C2SiTi (P-4m2) was studied in r2SCAN, where its frequency of the lowest Γ-point optical mode (negative values denote imaginary frequencies) equals 149.2 cm⁻¹.

ZnBi2SnO6 (R3) was studied in r2SCAN+D3(BJ)-ATM, where its harmonic mean of the directional hole effective masses equals 2.111 mₑ.

Within HSE06, Cd2OS (P-4m2) is found to have a calculated bandgap energy of 1.02 eV.

orthorhombic silicon disulfide (under uniaxial strain of +3% in the [100] direction) was studied in LDA (remark: doubtful: it relaxed to a cell whose proportions differ from the given one's by over 8%), where its frequency of the lowest Γ-point optical mode (negative values denote imaginary frequencies) equals 75.26 cm⁻¹.

Within EV93, LiCaAs (P63/mmc) is found to have a harmonic mean of the directional hole effective masses of 0.247 mₑ.

Within r2SCAN, F5PdRb2 (P4/mmm) (-2.4% biaxial strain parallel to (100)) is found to have an atomic volume of 18.6 A^3/atom.

Within PBEsol, MgPt2Sc2 (Immm) is found to have an electron-phonon resistivity at 300 K of 31.6 uOhm cm.

HfO6PtSr2 (C2/m) (+3% biaxial strain parallel to (001)) was studied in GAM, where its mean electronic dielectric constant ε∞ equals 5.637 and its long-wavelength index of refraction (isotropic average) equals 2.374.

CMoNbSn (P-3m1) was studied in PBEsol, where its E_f equals -0.30 eV/atom.

Within PBEsol, Li2InGaSe4 (I-4) is found to have an incompressibility of 36 GPa.

Within HSE06, HIOSr (P63mc) (-1% biaxial strain parallel to (0001)) is found to have a calculated min. direct gap of 4.584 eV.

B2CdO6Pb (R-3) (+1.2% biaxial strain parallel to (10-10)) was studied in r2SCAN (remark: without LO-TO splitting), where its highest optical phonon frequency at Γ equals 1219 cm⁻¹.

Within LDA, Br3I2InTl4 (C2/m) is found to have an electron effective mass m* of 0.23 mₑ.

CdSe6Zn5 (P3m1) was studied in r2SCAN, where its frequency of the lowest Γ-point optical mode (negative values denote imaginary frequencies) equals 27.92 cm⁻¹, its mean electronic dielectric constant ε∞ equals 6.354 and its long-wavelength index of refraction (isotropic average) equals 2.521.

cadmium diphosphide (I4122) was studied in r2SCAN, where its lattice constant a equals 7.750 angstrom, its length of lattice vector c equals 4.480 angstrom, its density equals 4.303 g cm⁻³ and its ⟨dNN⟩ equals 2.344 angstrom. When it is measured, a = 7.683, c = 4.46 Å (X-ray diffraction). When CdP2 (α, Pna21) is measured, the density is 4.18 g/cm³ (single crystal, X-ray).

Al2As2InN (Imm2) (-2.25% biaxial strain parallel to (100)) was studied in PBEsol, where its elastic strain energy equals 10.92 meV/atom and its average in-plane stress (tensile positive) equals -4.010 GPa.

Within HSE06, ZrV2N3 (P4/nmm) (on the lattice of ZrTi2N3) is found to have a calculated bandgap energy of 0.00 eV.

Within r2SCAN, ordered CdS0.8Se0.2 (Imm2) is found to have an atomic volume of 26.0 A^3/atom.

Within PBEsol, NNiSi2SrZn (F222) is found to have an atomic volume of 15.3 A^3/atom.

CaPRh (P-6m2) was studied in PBEsol, where its ρλ along the c-axis equals 31.07 10⁻¹⁶ Ω m².

MnNb5 (Cmmm) was studied in r2SCAN, where its atomic volume equals 16.8 A^3/atom.

Within r2SCAN, BaClF5Si (I4mm) is found to have a density of 2.860 g cm⁻³, a ⟨dNN⟩ of 1.869 angstrom, a lattice constant a of 5.959 angstrom, a length of lattice vector c of 9.677 angstrom and a mean nearest-neighbour (NN) separation for fluorine of 1.679 angstrom.

Within PBEsol, HfNi4 (I4/m) (remark: without LO-TO splitting) is found to have a highest optical phonon frequency at Γ of 253 cm⁻¹.

Sr2BeN2 (I4/mmm) (on the lattice of Ca2BeN2) was studied in PBE0-1/3, where its calculated bandgap energy equals 3.38 eV.